DFT results

According to GGA-PBEsol, hexagonal disilver oxide (P-3m1, trigonal) (ε_biax = +3% in the (0001) plane) has a density of states within about 0.2 eV of the Fermi level of 0.587 states/eV per atom, a mean Fermi velocity of 4.067 10⁵ m/s, an energy relative to the unstrained cell of 5.330 meV/atom and a mean in-plane stress, positive in tension of 2.107 GPa.
At the rigid-ion Morse (force field) level, MgZnSiO4 (Imma, orthorhombic) (remark: without LO-TO splitting) shows a top optical phonon of 885 cm⁻¹.
At the HSEsol level, an atomically thin sheet of SnSSe shows a theoretical band gap of 0.71 eV.
At the PET-OMAD-S (machine-learned potential) level, NbWO4 (P2_1/c, monoclinic) shows a volume of 10.3 Å³ per atom.
According to GGA-PBEsol, wurtzite gallium(III) antimonide (P6_3mc, hexagonal) (ε_biax = +2.4% in the (0001) plane) has an energy relative to the unstrained cell of 10.60 meV/atom and a mean in-plane stress, positive in tension of 2.442 GPa.
According to revPBE+D3(BJ), anti-CdCl2-type dicesium oxide (R-3m, rhombohedral) (remark: without LO-TO splitting) has a top optical phonon of 287 cm⁻¹.
According to optB88-vdW, PtHgIn (R3m, rhombohedral) has a volume of 23.1 Å³ per atom.
At the GGA-PBEsol level, ordered Hf0.125Ti0.875Si (Pm, monoclinic) shows a density of states within about 0.4 eV of the Fermi level of 0.393 states/eV per atom.
At the PET-MAD-S 1.6 (machine-learned potential) level, Zr3O (R32, rhombohedral) shows a volume of 18.0 Å³ per atom. In the lab, Zr3O (R-3c) shows a volume of 17.83 Å³/atom (diffraction).
According to HSE, a sheet of WS2 has an ionization potential of 6.10 eV.
According to GW (G0W0 from PBEsol), cubic BaZrO3 (Pm-3m) (+0.75% uniaxial strain along [001]) has a theoretical smallest direct gap of 4.952 eV. Measurements on unstrained BaZrO3 (cubic perovskite, Pm-3m) find a smallest direct gap of 4.86 eV (UV-visible transmittance).
At the vdW-DF-cx level, trigonal elemental selenium (P3_221, trigonal) shows a theoretical smallest direct gap of 0.393 eV. Measurements on it find a smallest direct gap of 1.95 eV (at an unstated temperature).
At the r²SCAN level, TiTaAgCu2 (I4mm, tetragonal) shows a volume of 15.0 Å³ per atom.
At the PW91 level, ordered PbS0.5Se0.5 (Pmm2, orthorhombic) (remark: doubtful) shows a hole mass (harmonic mean over directions) of 0.130 m_e.
According to TPSS, TiNbCo4 (F-43m, cubic) (ε_biax = +2.4% in the (111) plane) has a density of states within about 0.2 eV of the Fermi level of 1.420 states/eV per atom, a spin polarisation near the Fermi level of -19.98 % and a largest spin moment on one atom of 0.712 μB.
At the RPBE level, Cs2PbTe3 (Cmcm, orthorhombic) shows a density of states within about 0.4 eV of the Fermi level of 0.282 states/eV per atom.